First-principles data

## MoIr (No. 123)
PBEsol results
DOS within ~0.2 eV of EF: 0.513 states/eV per atom
avg. Fermi velocity vF: 7.426 10⁵ m/s
modulus of rigidity (Hill average): 194.9 GPa
modulus of elasticity (Hill average): 491.6 GPa
elastic stiffness constant C11: 681.3 GPa
elastic stiffness constant C12: 99.95 GPa

## WTiMo2Te8 (Pmm2), at 1.5 GPa
r2SCAN+rVV10 results
calculated VBM–CBM gap: 0.00 eV

## IrGe (No. 198)
PET-OMAD-S (machine-learned potential) results
ΔEf: -0.23 eV per atom
measured: IrGe (Pnma): formation enthalpy -0.3431 eV/atom (direct synthesis calorimetry)

## WCoCu (Imm2)
HSE06 results
lowest zone-centre optic mode frequency (negative when imaginary): 134.3 cm-1